First-principles data

Ge3 Si5 Sn6 (space group P1), substitutional Mg impurity at the Sn site (site 5 of 6), substitution level 1/12 by GGA-PBE (remark: doubtful) -> ΔE_sub 0.45 eV
fully lithiated graphite (LiC6), neutral O at an interstitial site, 42-atom simulation cell, Li-rich chemical potentials by r2SCAN+D4 (remark: doubtful: it includes the strain energy of another functional's geometry) -> formation energy -0.32 eV
M-YTaO4 (space group C2/c) by MACE-MPA-0 (machine-learned potential) -> formation energy from the elements -3.43 eV atom⁻¹ [measured: formation enthalpy = -2067 kJ/mol (powder, 298 K, oxide melt solution calorimetry)]
HfTiN (space group Pmn21), (010) surface, 10.3 Å film by GGA-PBEsol -> calculated E_g 0.00 eV
Zn2SSe (space group Cm), neutral Zn vacancy (site 1 of 6), 36-atom cell by GGA-PBEsol (remark: doubtful) -> total spin magnetic moment of the cell 0.139 Bohr magnetons, largest local spin magnetic moment μ_spin 0.022 Bohr magnetons
PbC2O4 (space group P-1), sheet, 2 layers by HSE06@PBE -> calculated minimum direct band gap 4.354 eV
Ge1 Si7 W4 (space group Amm2), substitutional Zn impurity at the Si site (site 1 of 5), substitution level 1/21 by MACE-MPA-0 (machine-learned potential) -> ΔE_sub 1.22 eV
S3 Sb2 (space group C2/m) by PBE+D3(BJ) -> mean atomic volume 23.8 Å3/atom [measured: S3 Sb2 (Pnma): volume = 24.36 Å³/atom (diffraction)]